Simulation summary

## GeSe2 (#122), Si atom occupying a Ge lattice site, 1/16 substitution
HSE06 results
computed largest energy gap near the Fermi level: 2.657 eV
computed E_LUMO − E_HOMO: 2.657 eV
experimental value: undoped GeSe2 (P21/c): band gap 2.74 eV (at an unstated temperature)

## HfAlC2 (#123), Sn atom occupying an Al lattice site, 1/8 substitution
r2SCAN+SOC results
substitutional energy: 1.67 eV

## KRb3CdP2 (#160)
PET-OMat-S (machine-learned potential) results
volume: 40.4 Å^3/atom

## (11-20) La2RuAlO6 surface (#148), film thickness 11.1 Å
r2SCAN results
mean nearest-neighbour distance: 1.989 Å
film thickness t from the outermost nuclear positions: 10.51 Å
minimum interatomic distance: 1.800 Å

## ordered Sn0.5Si0.25Ge0.25 (#186)
GFN1-xTB (tight binding) results
bulk elastic modulus: 69 GPa

## Cd6SSe2Te3 (Pmm2)
DD-RSH-CAM results
computed largest energy gap near the Fermi level: 1.617 eV
computed E_LUMO − E_HOMO: 1.617 eV

## Ba5SbP2 (#69), Te atom occupying a P lattice site, 1/8 substitution
r2SCAN+SOC results
near-Fermi-level density of states (DOS, window half-width ≈ 0.4 eV): 0.577 states/eV per atom

## ordered Si0.5Ge0.5 (#44), neutral missing Si atom (site 3 of 5), in the silicon-rich limit, using a cell of 32 atoms
optB86b-vdW results
remark: doubtful: it includes the strain energy of another functional's geometry
E_f: 2.77 eV

## Rb2Li4Ac2Bi3Sb (Cm)
PBEsol results
remark: doubtful
⟨ε∞⟩: 11.27
directionally averaged long-wavelength refractive index: 3.357

## rhombohedral BaBiO3 (R-3), Ge substituting for Bi (site 2 of 2), 1 in 6
MS0 results
remark: doubtful: it includes the strain energy of another functional's geometry
substitutional energy: -1.49 eV

## (001) AgAl surface (#227), film thickness 10.0 Å
PBEsol results
specific surface energy: 1.19 J m⁻²

## NiAs-type TiSe (P63/mmc), Sb substituting for Ti, 1 in 18
vdW-DF-cx results
near-Fermi-level density of states (DOS, window half-width ≈ 0.4 eV): 0.795 states/eV per atom

## WMo2VTe8 (P3m1), neutral Mo vacancy (site 1 of 2), 36-atom cell, from the pure elements
MACE-MPA-0 (machine-learned potential) results
remark: doubtful: it includes the strain energy of another functional's geometry
E_f: 2.11 eV

## WTiSi3C5 (#156), neutral missing C atom (next to 1 Si and 3 Ti), 40-atom supercell, elemental reference states
HSE06 results
remark: doubtful: it includes the strain energy of another functional's geometry
E_f: 1.62 eV

## AgMnSe2 (P-3m1), (10-10) surface, 6.5 Å film
PBEsol+DMFT results
computed band-gap energy: 0.00 eV

## NaSr4B3N6 (#229), neutral Sr self-interstitial, 28-atom supercell, elemental reference states
r2SCAN+D3(BJ)-ATM results
E_f: 5.79 eV

## Ir2Zn2B (#127), neutral missing Ir atom, 40-atom supercell, elemental reference states
r2SCAN results
E_f: 1.62 eV

## (001) TmAu2 surface (#139), film thickness 4.5 Å
PBEsol results
specific surface energy: 1.11 J m⁻²

## CrMoCN (P-3m1), (11-20) surface, 5.5 Å film
PBEsol+DMFT results
long-time d-shell moment in the paramagnet (maximum over sites): 1.501 μB
largest instantaneous d-electron local moment: 2.387 μB

## La6GeTe3S2 (C2/m), (010) surface, 12.9 Å film
r2SCAN+D3(BJ)-ATM+SOC results
near-Fermi-level density of states (DOS, window half-width ≈ 0.2 eV): 0.541 states/eV per atom

## Sc5GaN6 (C2/m)
MACE-MPA-0 (machine-learned potential) results
bulk elastic modulus: 197 GPa

## Ti3Ni4Si4 (#12), Zr atom occupying a Ti lattice site (6-fold site), 1/9 substitution
HSE06 results
computed E_LUMO − E_HOMO: 0.000 eV

## WMo3Se6Te2 (Cm), P substituting for Se (site 1 of 3), 1 in 12
HSE06 results
computed largest energy gap near the Fermi level: 0.575 eV
computed E_LUMO − E_HOMO: 0.000 eV

## Ni2Ge (#194)
PBEsol+DMFT results
long-time d-shell moment in the paramagnet (maximum over sites): 0.090 μB
largest instantaneous d-electron local moment: 0.995 μB

## BeZnCd4Te6 (Cm)
HSE06 results
computed band-gap energy: 1.98 eV

## NbAu4, (0001)-oriented film, ~12 Å thick ({111} of the parent cubic lattice), outermost Au replaced by Hg
PBEsol results
vacuum work function: 4.40 eV

## (100) CuIn2AsS2 surface (#119), film thickness 4.1 Å
PBEsol results
electron affinity: 4.22 eV

## monoclinic GdNbO4, Bi atom occupying a Nb lattice site, 1/4 substitution
r2SCANh results
computed largest energy gap near the Fermi level: 3.428 eV
computed E_LUMO − E_HOMO: 3.428 eV
net spin magnetization integrated over the cell: 28 μB
maximum site-projected spin moment: 6.949 μB
experimental value: undoped GdNbO4 (monoclinic fergusonite, C2/c): band gap 4.93 eV (powder, UV-vis diffuse reflectance)

## VSnS2Se2 (#6), 2D form, 2-layer-thick film
r2SCAN+D3(BJ) results
cleavage energy Ecl: 0.37 J m⁻²

## Ba3Ti2InO9 (#164), neutral missing Ba atom (site 1 of 2), 30-atom supercell, elemental reference states
SevenNet-0 (machine-learned potential) results
E_f: 8.94 eV

## NbMn2 (#194)
r2SCAN results
a-axis length: 4.782 Å
c lattice constant: 7.824 Å
experimental value: a = 4.89, c = 7.997 Å (C14 Laves, MgZn2-type, 300 K, single crystal XRD)

## Sr3Al2As4 (#15)
HSEsol results
computed largest energy gap near the Fermi level: 1.753 eV
computed E_LUMO − E_HOMO: 1.753 eV